First-principles data

C9Cl5N (space group P-1) | r2SCAN+D3(BJ) | harmonic mean of the directional hole effective masses: 2.447 m_0
In₄NAsBi₂ (space group P3m1, No. 156) | r2SCAN | ΔHf: 0.13 eV atom⁻¹
ordered Cs₀.₅K₀.₅CuC₂ (space group P4/mmm, No. 123), +1.5% biaxial strain in the (001) plane | PET-OMat-S (machine-learned potential) | E(ε) − E(0): 1.528 meV per atom | half-trace of the in-plane stress tensor (compression negative): 0.618 GPa
C₈H₇SbO₂ (space group P2₁, No. 4) | rVV10 (remark: doubtful) | harmonic mean of the directional hole effective masses: 4.974 m_0
ordered KTa₀.₅Nb₀.₅O₃ (space group Cm, No. 8) | HSE06 | computed band gap: 3.53 eV [measured: KTa0.5Nb0.5O3 (alloy): band gap 3.6 eV]
MgPd₅Sn (space group P4/mmm, No. 123) | rVV10 | ΔHf: -0.44 eV atom⁻¹
BaAsP2 (space group P-1) | HSE06 | Debye characteristic temperature from elastic data: 261.8 K
MgB2GeO6 (space group R-3), at 4 GPa | DD-PBE0 | computed band gap: 8.07 eV
NpSb (space group P4/mmm, No. 123) | PBEsol | bulk modulus B0: 83 GPa
Hf₈In (space group I4/mmm, No. 139), on the lattice of Ti8In | r2SCAN | near-Fermi-level density of states (DOS, window half-width ≈ 0.2 eV): 0.751 states/eV per atom
Pb₂HfO₄ (space group I4/mmm, No. 139), at 12 GPa | r2SCAN | volume: 14.4 Å³/atom
Pd₂AuMg (space group P4₂/mmc, No. 131) | rev-vdW-DF2 | near-Fermi-level density of states (DOS, window half-width ≈ 0.4 eV): 0.306 states/eV per atom
C₆H₈I₄Hg₂N₂ (space group P1̄, No. 2) | rVV10 | G_VRH: 4.85 GPa | polycrystalline Young's modulus (Hill): 12.86 GPa | VRH Poisson's ratio: 0.325
Mo₅Ag₃ (space group Cmm2, No. 35) | r2SCAN+SOC | near-Fermi-level density of states (DOS, window half-width ≈ 0.2 eV): 0.670 states/eV per atom
BaSc₂Se₄O₁₂ (space group P1̄, No. 2) | MACE-MPA-0 (machine-learned potential) | G_VRH: 17.54 GPa | polycrystalline Young's modulus (Hill): 45.55 GPa | VRH Poisson's ratio: 0.299 | speed of sound (longitudinal, polycrystalline): 3.992 km s⁻¹ | polycrystalline transverse sound velocity: 2.139 km s⁻¹ | Debye characteristic temperature from elastic data: 277.9 K
In₂BSbAs₂ (space group Imm2, No. 44), -0.5% uniaxial strain along [100] | r2SCAN | volume: 24.9 Å³/atom
Fe2Co2Ni (space group R3m) | TPSS | net magnetization: 1.79 μ_B/atom
YAB (YAl3B4O12) (space group R32), at 4 GPa | HSE12s | computed smallest valence-to-conduction band gap at the same k-point: 7.901 eV [measured: YAl3B4O12 (R32) at ambient pressure: optical gap 7.29 eV (vacuum-ultraviolet transmission cutoff)]
Ag₂POF₅ (space group Imm2, No. 44) | PBEsol | ΔHf: -1.74 eV atom⁻¹
C3S8 (space group P-1), at 6 GPa | r2SCAN+D3(BJ) (remark: without LO-TO splitting) | highest optical phonon frequency at Γ: 1462 1/cm
TiTa₄Cr₅ (space group P4/mmm, No. 123) | r2SCAN | ΔHf: 0.14 eV atom⁻¹
Pb4SrTe5 (space group R-3m) | r2SCAN | effective mass of electrons: 0.20 m_0
SC16 GaAs, +1.6% biaxial strain in the (001) plane | PET-OMat-S (machine-learned potential) | E(ε) − E(0): 4.068 meV per atom | half-trace of the in-plane stress tensor (compression negative): 1.844 GPa
ZrTa₂Fe₃ (space group P4/mmm, No. 123), spins ferromagnetic | TM (remark: doubtful: it includes the strain energy of another functional's geometry) | ΔHf: -0.17 eV atom⁻¹